Computed values

| formula | space group | system | experiment | functional | remark | result |
|---|---|---|---|---|---|---|
| Lu2S3O | Cm | - | - | MACE-MPA-0+D3(BJ) (machine-learned potential) | - | Hill shear modulus 24.92 GPa; Hill Young's modulus E_H 66.86 GPa; mixing energy relative to LuO2 and LuS2 in the C2/m structure 140.4 meV per atom; Poisson's ratio from the Hill-averaged bulk and shear moduli 0.341; polycrystalline longitudinal elastic wave velocity v_l 3.979 km/s; v_t (polycrystal) 1.954 km/s |
| rutile titanium(IV) oxide(001) | - | film thickness 4.4 Å | ionisation energy 7.57 eV (single crystal, (001) face, UPS work function plus XPS valence-band edge) | DFT (PBEsol) | - | E_vac − E_VBM 5.38 eV |
| Hf2Zr2NbS10 | P3m1 | I-for-S substitution (site 4 of 10), substituted fraction x = 1/30 | - | DFT-LDA | doubtful: it includes the strain energy of another functional's geometry | substitution energy E_sub 0.40 eV |
| Ti2RuRh | Fm-3m | - | - | HSE06 hybrid DFT | - | DOS near E_F (about ±0.2 eV) 0.687 states/eV per atom; average v_F 3.976 10⁵ m/s |
| HfTi2Al4(101) | I4/mmm | film thickness 4.1 Å | - | HISS | - | theoretical VBM–CBM gap 0.00 eV |
| SbTeCl | P3m1 | neutral Te self-interstitial, 27 atoms/cell | - | rVV10 | - | theoretical HOMO-LUMO energy gap ΔE_HL 0.096 eV |
| Si3Ge2Sn | Pmm2 | - | - | HSE12+SOC | - | theoretical widest band gap in the vicinity of the Fermi level 0.773 eV; theoretical HOMO-LUMO energy gap ΔE_HL 0.773 eV |
| Co8In(001) | I4/mmm | film thickness 3.6 Å | - | r2SCAN meta-GGA | - | E_surf 1.99 J/m^2 |
| Co5Pt4Ni4(110) | I4/m | film thickness 13.0 Å | - | r2SCAN meta-GGA | - | E_surf 2.43 J/m^2 |
| In5As3Sb2 | C2/m | neutral vacant Sb site, 30 atoms/cell | - | r2SCAN meta-GGA | - | avg. 1NN radial relaxation around the defect (+ outward, − inward) 0.112 Å; greatest distance moved by any host atom 0.222 Å |
| K3Au3As2 | R-3m | - | - | LAK | - | directional harmonic mean hole mass ⟨1/m_h*⟩⁻¹ 0.576 m_0 |
| Sr2GeNAs | P21/m | - | - | HSE06 hybrid DFT | - | lattice parameter a 6.701 Å; lattice parameter b 3.968 Å; cell length c 9.350 Å; ρ 4.745 g/cc; avg. NN distance r_NN 2.274 Å; ∠(a, c) of the conventional cell 108.5 deg |
| BaSrAl2Nb2O10 | C2 | - | - | ωB97X | doubtful: it includes the strain energy of another functional's geometry | mixing energy relative to SrAlNbO5 and BaAlNbO5 in the C2/c structure -0.677 meV per atom |
| HfZr2Cr2N5 | C2/m | (001) surface, 9.8 Å film | - | r2SCAN meta-GGA | doubtful: the result may have an error that comes from the set-up or the analysis | largest local spin magnetic moment μ_spin 2.939 μ_B |
| Mg3ZnSe3Te | Pm | - | - | HSE06 hybrid DFT | - | lattice parameter a 6.904 Å; lattice parameter b 4.269 Å; cell length c 7.375 Å; ρ 3.841 g/cc; avg. NN distance r_NN 2.550 Å; average distance between Zn and its 4 nearest neighbours 2.560 Å |
| NiAgF2(11-20) | R-3m | film thickness 8.7 Å | - | r2SCAN meta-GGA | doubtful | DOS near E_F (about ±0.2 eV) 0.305 states/eV per atom; spin polarization around the Fermi energy -64.38 % |